{"compound": "rock-salt boron phosphide", "method": "GGA-PBEsol", "density of states within about 0.2 eV of the Fermi level [states/eV per atom]": 0.374, "mean Fermi velocity [10⁵ m/s]": 10.94, "energy relative to the zinc blende structure [meV/atom]": 981.9}
{"compound": "Mo1 Re1 S7 Se1 W2", "system": "isolated sheet", "method": "r²SCAN", "remark": "doubtful", "work function [eV]": 4.13}
{"compound": "Al1 As1 B1 N1", "space_group": "R3m", "method": "PET-MAD-S 1.6 (machine-learned potential)", "formation energy [eV per atom]": -0.28}
{"compound": "Cs2 F9 Ni2 Rb1", "space_group": "P6_3/mmc", "method": "r²SCAN", "largest spin moment on one atom [μB]": 1.010}
{"compound": "InGaPAs", "space_group": "P3m1", "system": "+3% biaxial strain in the (0001) plane", "method": "GFN1-xTB (tight binding)", "energy relative to the unstrained cell [meV/atom]": 15.91, "mean in-plane stress, positive in tension [GPa]": 3.312}
{"compound": "Co1 Ge1 Ni3 Si3", "space_group": "Pm", "method": "DFT-LDA", "volume [Å³ per atom]": 11.8}
{"compound": "Pb3Hf3Al2C2", "space_group": "P-4m2", "method": "PET-OMat-S (machine-learned potential)", "volume [Å³ per atom]": 22.7}
{"compound": "C1b NiMnSb", "method": "AM05", "lowest optical phonon at the zone centre (negative if imaginary) [cm⁻¹]": 186.6}
{"compound": "Cs2 Hg1 Te1", "space_group": "Fm-3m", "method": "PET-OMAD-S+D3(BJ) (machine-learned potential)", "longitudinal speed of sound in a polycrystal [km/s]": 2.112, "transverse speed of sound in a polycrystal [km/s]": 1.112, "elastic Debye temperature [K]": 109.3}
{"compound": "Pt1 S3 Se1 Sn1", "space_group": "P3m1", "system": "+1.6% biaxial strain in the (0001) plane", "method": "PBE+D3(BJ)", "calculated band gap [eV]": 0.44}
{"compound": "Cd8 S4 Se3 Te1", "space_group": "Pm", "method": "GGA-PBE", "volume [Å³ per atom]": 28.6}
{"compound": "zirconium triselenide (ZrSe3)", "space_group": "P2_1/m", "system": "-1% uniaxial strain along [010]", "lab value": "unstrained ZrSe3 (P21/m): volume = 23.74 Å³/atom (diffraction)", "method": "GFN1-xTB (tight binding)", "volume [Å³ per atom]": 21.9}
{"compound": "Ni6 Ta1 W1", "space_group": "P-6m2", "method": "LAK", "density of states within about 0.2 eV of the Fermi level [states/eV per atom]": 0.561}
{"compound": "Hf2TiNb2N5", "space_group": "Immm", "method": "MACE-MPA-0 (machine-learned potential)", "shear modulus (Hill average) [GPa]": 100.1, "Young's modulus (Hill average) [GPa]": 265.7, "Poisson's ratio (Hill average)": 0.327, "longitudinal speed of sound in a polycrystal [km/s]": 6.260, "transverse speed of sound in a polycrystal [km/s]": 3.172, "elastic Debye temperature [K]": 475.6}
{"compound": "Al2 As1 Ga2 P3", "space_group": "Amm2", "system": "+1.2% uniaxial strain along [010]", "method": "PBEsol+D3", "energy relative to the unstrained cell [meV/atom]": 1.106, "uniaxial stress, positive in tension [GPa]": 1.433}
{"compound": "As2 Ga3 Sb1", "space_group": "C222", "method": "GGA-PBEsol", "density [g/cm³]": 5.416, "mean distance to the nearest neighbour [Å]": 2.492, "lattice constant a [Å]": 5.815, "lattice constant b [Å]": 17.43, "lattice constant c [Å]": 5.819}